Simulation summary

Q: What does PBE+D3(BJ) give for Ga4SeS3 [P3m1] (remark: doubtful)?
A: The CBM effective mass is 0.18 m_0.

Q: What does DFT-r2SCAN give for Ni4GeSi3 [R3]?
A: The volume per atom is 11.5 A^3/atom.

Q: What does DFT-PBEsol give for molybdenum monocarbide [#216]?
A: The electronic density of states near the Fermi level (within about 0.2 eV) is 0.603 states/eV per atom and the average Fermi velocity is 3.754 10⁵ m/s.

Q: What does PBE+U give for the cobalt chromium vanadium oxide Co$_{2}$CrVO$_{6}$ [#5]?
A: The largest local spin magnetic moment μ$_{spin}$ is 2.880 μB.

Task: estimate the HSE06@PBE result for Ga4P2AsSb [I-4].
Answer: calculated band gap 1.44 eV

Q: What does MACE-MPA-0 (machine-learned potential) give for the ruthenium iron nickel silicide RuFeNiSi$_{6}$ [#44]?
A: The incompressibility is 155 GPa.

Q: What does SevenNet-l3i5 (machine-learned potential) give for ZrGeSiO$_{6}$ [#3]?
A: The volume per atom is 18.7 A^3/atom.

Q: What does MACE-MPA-0 (machine-learned potential) give for Sn3Si5 [P-43m] (+2.4% uniaxial strain along [111]) (remark: without LO-TO splitting)?
A: The top zone-centre optical mode is 363 1/cm.

Task: estimate the DFT-PBEsol result for the lead hafnium titanium oxide Pb$_{3}$HfTi$_{2}$O$_{9}$ [#123].
Answer: density 9.063 g/cm^3, avg. NN distance r$_{NN}$ 2.127 Å, a 4.003 Å, c 11.89 Å and average Hf-site bond length (6 nearest neighbors) 2.031 Å

Q: What does PET-OMAD-S (machine-learned potential) give for Ge$_{3}$SiO$_{8}$ [#12] (+2% [001] uniaxial strain)?
A: The volume per atom is 9.1 A^3/atom.

Task: estimate the DFT-PBEsol result for Ba$_{2}$FeWO$_{6}$ double perovskite [#225] ((001) in-plane biaxial strain of +2%, no out-of-plane cell relaxation).
Answer: avg. NN distance r$_{NN}$ 2.155 Å, distance from oxygen to the closest atom in its first coordination shell 1.952 Å and maximum first-shell bond length around oxygen 2.160 Å

Task: estimate the WC result for rock-salt zirconium nitride [#225].
Answer: electronic density of states near the Fermi level (within about 0.2 eV) 0.329 states/eV per atom, average Fermi velocity 10.29 10⁵ m/s, G$_{Hill}$ 156.3 GPa, Hill Young's modulus E$_{H}$ 391.4 GPa, stiffness matrix element C11 576.1 GPa and stiffness matrix element C12 106.5 GPa
As measured, ZrN (Fm-3m) has a shear modulus of 157 GPa (cubic rocksalt), a Young's modulus of 510 GPa (fcc), a C11 of 471 GPa (295 K, neutron scattering) and a C12 of 88 GPa (rock salt).

Q: What does DFT-PBE give for the gallium aluminum arsenide GaAl$_{2}$As$_{3}$ [#63] (pressure: 6 GPa)?
A: The volume per atom is 21.1 A^3/atom.

Q: What does optB88-vdW give for the cadmium cobalt telluride CdCoTe$_{2}$ [#160] (remark: not the ground state)?
A: The net magnetization is 0.48 μB per atom.

Task: estimate the HSEsol result for a sheet of Ga2SeS (remark: doubtful).
Answer: VBM depth below vacuum 6.51 eV

Task: estimate the r2SCAN+rVV10 result for SnGe7Se8 [Cm].
Answer: a 9.061 Å, length of lattice vector b 7.688 Å, c 11.11 Å, density 5.402 g/cm^3, avg. NN distance r$_{NN}$ 2.564 Å and β (conventional cell) 90.06 degrees

Q: What does SevenNet-l3i5 (machine-learned potential) give for Li4TaBiNb2O12 [R3] (-1.5% uniaxial strain along [0001])?
A: The energy difference ΔE with respect to the unstrained lattice is 1.289 meV atom⁻¹ and the tension-positive uniaxial stress is -2.425 GPa.

Task: estimate the MACE-MPA-0 (machine-learned potential) result for vacancy-ordered double perovskite cesium tin(IV) iodide.
Answer: volume per atom 48.2 A^3/atom
Measurements on it find a volume of 43.67 Å³/atom (293 K, diffraction).

Q: What does DFT-PBE give for the tantalum niobium carbide TaNbC$_{2}$ [#164]?
A: The formation energy per atom is -0.28 eV per atom.

Task: estimate the revPBE result for the magnesium nickel oxide MgNiO$_{2}$ [#156] (remark: doubtful: it includes the strain energy of another functional's geometry).
Answer: formation energy per atom -1.48 eV per atom

Q: What does DFT-r2SCAN give for tantalum nitride [#194]?
A: The stiffness matrix element C33 is 688.8 GPa, the stiffness matrix element C44 is 232.0 GPa, the Poisson's ratio ν$_{H}$ in the Hill approximation is 0.231, the longitudinal wave speed c$_{L}$ in a polycrystal is 6.635 km s⁻¹, the transverse sound velocity v$_{t}$ of the polycrystalline aggregate is 3.923 km s⁻¹ and the θ$_{D}$ from the mean sound velocity is 589.0 K.

Task: estimate the DFT-r2SCAN result for Zn4TeSSe2 [P3m1].
Answer: calculated smallest direct gap 0.867 eV

Q: What does Tersoff (force field) give for GeSi$_{2}$ [#164] (+1.2% [1-100] uniaxial strain) (remark: without LO-TO splitting)?
A: The top zone-centre optical mode is 517 1/cm.

Q: What does DFT-PBE give for α-lead fluoride (remark: doubtful)?
A: The CBM effective mass is 0.94 m_0.

Task: estimate the DFT-HSE06 result for Al$_{3}$P$_{2}$As [#156].
Answer: calculated smallest direct gap 3.123 eV

Task: estimate the DFT-PBE result for Cu8SbAs3 [Amm2].
Answer: volume per atom 15.0 A^3/atom

Q: What does DFT-PBEsol give for PdNi$_{6}$Cu$_{2}$Sn$_{3}$ intermetallic [#164] (under biaxial strain of -1.5% in the (0001) plane)?
A: The volume per atom is 12.8 A^3/atom.

Task: estimate the r2SCAN+rVV10 result for the barium zirconium lead oxide Ba$_{2}$ZrPbO$_{6}$ [#225].
Answer: CBM effective mass 0.37 m_0

Q: What does DFT-PBEsol give for the strontium hafnium titanium oxide Sr$_{2}$HfTiO$_{6}$ [#25] (+1% [010] uniaxial strain)?
A: The energy difference ΔE with respect to the unstrained lattice is 1.045 meV atom⁻¹ and the tension-positive uniaxial stress is 2.770 GPa.

Task: estimate the DFT-PBEsol result for Na2GaAlO4 [C2/m].
Answer: G$_{Hill}$ 86.57 GPa, Hill Young's modulus E$_{H}$ 213.6 GPa, Poisson's ratio ν$_{H}$ in the Hill approximation 0.234, longitudinal wave speed c$_{L}$ in a polycrystal 7.590 km s⁻¹ and transverse sound velocity v$_{t}$ of the polycrystalline aggregate 4.475 km s⁻¹

Q: What does DFT-PBEsol give for the tantalum titanium carbide TaTi$_{4}$C$_{5}$ [#166] (under biaxial strain of +0.75% in the (0001) plane)?
A: The calculated band gap is 0.00 eV.

Task: estimate the DFT-PBE result for bcc indium.
Answer: Hill Young's modulus E$_{H}$ 8.27 GPa and Poisson's ratio ν$_{H}$ in the Hill approximation 0.458
As measured, In (I4/mmm) has a Young's modulus of 11 GPa (293 K). As measured, In (tetragonal, I4/mmm) has a Poisson's ratio of 0.45.